Computed values

Calculations on TlGaSSe in P-6m2 (-1% uniaxial strain along [1-100]) with PBE+D3(BJ) yield a mean atomic volume of 25.9 Å³ per atom.
With PET-OMAD-S (machine-learned potential), we obtain for HfZr2TiO8 in C222 a mean atomic volume of 13.4 Å³ per atom.
With PBEsol, we obtain for VTaO4 in I-4m2 (-2% biaxial strain in the (110) plane) a mean atomic volume of 11.8 Å³ per atom.
Calculations on Ge3Si in P3m1 (+2.4% uniaxial strain along [1-100]) with PET-OMAD-S (machine-learned potential) yield a mean atomic volume of 22.2 Å³ per atom.
Calculations on ScInGa2Al2N6 in Cm (+1% biaxial strain in the (100) plane) with r²SCAN yield a mean atomic volume of 12.4 Å³ per atom.
Calculations on TiNbC2 in R-3m with r²SCAN yield a mean atomic volume of 10.7 Å³ per atom.
With PET-OMAD-S+D3(BJ) (machine-learned potential), we obtain for ScSbSe2Te in R3m a mean atomic volume of 24.6 Å³ per atom.
With optB88-vdW, we obtain for cubic SnTe a mean atomic volume of 33.9 Å³ per atom. When SnTe (Fm-3m) is measured, the volume is 31.55 Å³/atom (diffraction).
Calculations on In2Al3As5 in R3m with LAK yield a mean atomic volume of 26.0 Å³ per atom.
With WC, we obtain for rock-salt TaC in Fm-3m a mean atomic volume of 11.0 Å³ per atom. When it is measured, the volume is 11.04 Å³/atom (diffraction).
With RPBE, we obtain for SC16 AlAs a mean atomic volume of 22.1 Å³ per atom. In experiments on AlAs (F-43m), the volume is 22.67 Å³/atom (diffraction).
Calculations on Li2CuSb in Fm-3m with vdW-DF-cx yield a mean atomic volume of 15.6 Å³ per atom.
Calculations on ZrSnS3Se in P3m1 (-1.5% uniaxial strain along [1-100]) with PBE+D3(BJ) yield a mean atomic volume of 22.5 Å³ per atom.
With r2SCAN+rVV10, we obtain for Sr2ZrTiO6 in P4mm a mean atomic volume of 13.1 Å³ per atom.
With PBEsol, we obtain for Hf2SiGe in C2/m a mean atomic volume of 17.7 Å³ per atom.
With MACE-MPA-0 (machine-learned potential), we obtain for Mo6CoPt in Pm-3 a mean atomic volume of 15.2 Å³ per atom.